DFT results

Within GGA-PBE, Ta2Mo4CN5 in P3m1, no. 156 (-1% biaxial strain parallel to (0001)) is found to have a strain perpendicular to the (0001) plane of 0.530 %.
HfSi3C2Ge2 in Cm, no. 8 was studied in MACE-MPA-0 (machine-learned potential), where its average volume per atom equals 14.9 Å^3/atom.
Within DFT-LDA, AgAl in P63/mmc, no. 194 is found to have an average volume per atom of 15.8 Å^3/atom. As measured, AgAl (R-3m) has a volume of 17.18 Å³/atom (diffraction).
ordered CaTe0.75Se0.25 in Pm-3m, no. 221 was studied in SevenNet-0 (machine-learned potential), where its E_form equals -1.73 eV atom⁻¹.